Computed values

Calculations on B19 MoIr (Pmma) with PET-OMAD-S (machine-learned potential) yield a mean atomic volume of 15 Å³/atom. When MoIr (Pmma) is measured, the volume is 14.64 Å³/atom (diffraction). Calculations on TiNb2TaO8 (Pm) ((010) in-plane biaxial strain of -1.6%) with r2SCAN yield a mean atomic volume of 11 Å³/atom. With PBEsol, we obtain for NbWCN (Pmma) ((001) in-plane biaxial strain of -4.5%) a mean atomic volume of 10 Å³/atom. Calculations on PtSeTe (P3m1) (external pressure of 3 GPa) with optB88-vdW yield a mean atomic volume of 23 Å³/atom.